Calculations on Ga5AlP2As4 in R3 with GFN1-xTB (tight binding) yield a volume per atom of 23.1 Å^3/atom.
With HSE06+D3(BJ), we obtain for SnSiS$_2$Te$_2$ in P2$_1$ a ΔH$_{mix}$ relative to SiSTe (P21/c) and SnSTe (P21/c) of 2.628 meV atom⁻¹.
With HSE06 hybrid DFT, we obtain for RuNi intermetallic in P3m1 a calculated band gap E$_g$ of 0.00 eV.
Experiment gives ScB2 (P6/mmm) a formation enthalpy of -63.3 kcal/mol (298 K). With PET-MAD-S 1.6 (machine-learned potential), we obtain for AlB2-type scandium diboride in P6/mmm a formation energy per atom of -0.93 eV per atom.
With DFT-LDA, we obtain for the strontium calcium selenide Sr$_2$CaSe$_3$ in P$\bar{3}$m1 a conduction-band effective mass of 0.36 m_e.
Calculations on Y$_2$Fe$_2$Ga intermetallic in Immm with PBEsol+DMFT yield a maximum long-time d-shell magnetic moment in the paramagnetic phase of 1.308 μB, a maximum equal-time d-shell moment of 2.151 μB and a ratio of the quasiparticle effective mass to the band mass of 2.624.
Calculations on InGa5Se5S in Cm with PET-OMAD-S+D3(BJ) (machine-learned potential) yield an incompressibility of 38 GPa.
Calculations on the yttrium scandium indium nitride YSc$_2$InN$_4$ in I4/mmm with PET-OMAD-S (machine-learned potential) yield a single-crystal elastic constant C44 of 117.1 GPa, a ν$_H$ of 0.237, a polycrystalline longitudinal sound velocity of 7.589 km/s, an aggregate shear-wave velocity V$_S$ of 4.457 km/s and a Θ$_D$ (elastic) of 636.2 K.
Calculations on BaYSe2F in P4/mmm (-2% biaxial strain in the (001) plane) with r2SCAN meta-GGA yield an out-of-plane strain normal to (001) of 0.491 %.
Calculations on antiperovskite La$_3$AlC with HSE06 hybrid DFT yield a volume per atom of 28.5 Å^3/atom.
With AM05, we obtain for V$_4$Pt intermetallic in C2/m (remark: doubtful: it includes the strain energy of another functional's geometry) a formation energy per atom of -0.27 eV per atom.
With r2SCAN meta-GGA, we obtain for the calcium chromium fluoride CaCrF$_6$ in R$\bar{3}$m an electron spin polarization in an energy window around E$_F$ of 100 % and a max. atomic spin moment m$_s$ of 1.793 μB.
Calculations on Li$_2$ZnGeSe$_4$ in Pc with r2SCAN meta-GGA yield a total (electronic + ionic) dielectric constant of 7.9.
With HISS, we obtain for Cs$_2$SI$_4$ in I4/mmm a calculated E$_g$^dir of 3.121 eV, a shear modulus (VRH average) of 3.95 GPa, a VRH-averaged elastic modulus E of 9.96 GPa, a single-crystal elastic constant C11 of 10.46 GPa, a single-crystal elastic constant C12 of 3.87 GPa and a single-crystal elastic constant C13 of 5.39 GPa.
Calculations on Ca4N2ClI in P-6m2 (-2% uniaxial strain along [11-20]) with r2SCAN meta-GGA yield a lowest zone-center optical phonon frequency (negative if imaginary) of 63.54 cm-1.
With PET-OMAD-S (machine-learned potential), we obtain for AgPd$_2$Pt$_5$ intermetallic in Amm2 an incompressibility of 225 GPa.
With SevenNet-0 (machine-learned potential), we obtain for the lanthanum gold arsenide LaAuAs in P3m1 (remark: doubtful) a shear modulus (VRH average) of 19.70 GPa, a VRH-averaged elastic modulus E of 55.10 GPa, a single-crystal elastic constant C11 of 148.9 GPa, a single-crystal elastic constant C12 of 113.5 GPa, a single-crystal elastic constant C13 of 63.62 GPa and a single-crystal elastic constant C33 of 93.34 GPa.
With rev-vdW-DF2, we obtain for Y$_4$AsSb$_3$ in Cmmm (remark: doubtful: it includes the strain energy of another functional's geometry) a formation energy per atom of -1.28 eV per atom.
With HSE06 hybrid DFT, we obtain for Cs$_2$KOCl in P4/mmm a formation energy per atom of -1.35 eV per atom.
With HSE06 hybrid DFT, we obtain for GeIn$_2$S$_2$Te$_2$ in R3m (at the lattice parameters of SnIn$_2$S$_2$Te$_2$) an electronic DOS in a window of about ±0.2 eV centered on the Fermi energy of 0.210 states/eV per atom.
Calculations on MgZrCo intermetallic in Cmcm with DFT (PBEsol) yield a formation energy per atom of -0.21 eV per atom.
With BLYP, we obtain for LuRhF6 in R-3 (remark: without LO-TO splitting) a highest Γ-point phonon frequency of 567 cm-1.
With BLYP+D3, we obtain for the indium aluminum nitride In$_4$AlN$_5$ in R3m a volume per atom of 15.2 Å^3/atom.
With r2SCAN+D3(BJ)-ATM, we obtain for CdMg$_3$S$_3$Se in R3m an average electronic part of the relative permittivity of 4.261, a n$_∞$ (orientational average) of 2.064 and a refractive index difference n$_e$ − n$_o$ of -0.011.
With rSCAN, we obtain for Hf$_2$Sn intermetallic in I4/mmm (remark: doubtful: it includes the strain energy of another functional's geometry) a formation energy per atom of -0.34 eV per atom.
Experiment gives MgTa2O6 (P42/mnm) a band gap of 4.28 eV (absorption edge in optical transmission). With r2SCAN+rVV10, we obtain for MgTa2O6 in Imm2 a calculated band gap E$_g$ of 3.44 eV.
With r2SCAN meta-GGA, we obtain for the zinc molybdenum nitride ZnMoN$_2$ in P6$_3$/mmc a hole effective mass m$_h$* harmonically averaged over directions of 0.795 m_e.
Calculations on VSn2S3Se3 in R3 with rVV10 (remark: without LO-TO splitting) yield a highest Γ-point phonon frequency of 348 cm-1.
With HSE06 hybrid DFT, we obtain for Ga4AsPSb2 in I-4 (+0.5% uniaxial strain along [100]) a calculated E$_g$^dir of 1.212 eV, an energy relative to the unstrained structure of 0.155 meV atom⁻¹ and a uniaxial stress σ (positive in tension) of 0.400 GPa.
Calculations on BaLa3Pd in Pm-3m with r2SCAN meta-GGA yield a volume per atom of 41.2 Å^3/atom.
With DFT (PBEsol), we obtain for In$_3$GaN$_2$As$_2$ in P3m1 an electronic DOS in a window of about ±0.2 eV centered on the Fermi energy of 0.094 states/eV per atom, a shear modulus (VRH average) of 34.40 GPa, a VRH-averaged elastic modulus E of 90.84 GPa, a single-crystal elastic constant C11 of 129.9 GPa, a single-crystal elastic constant C12 of 61.55 GPa and a single-crystal elastic constant C13 of 55.78 GPa.
With HSE12+SOC, we obtain for the hafnium tantalum niobium carbide Hf$_3$Ta$_2$NbC$_6$ in P$\bar{3}$m1 an electronic DOS in a window of about ±0.4 eV centered on the Fermi energy of 0.220 states/eV per atom.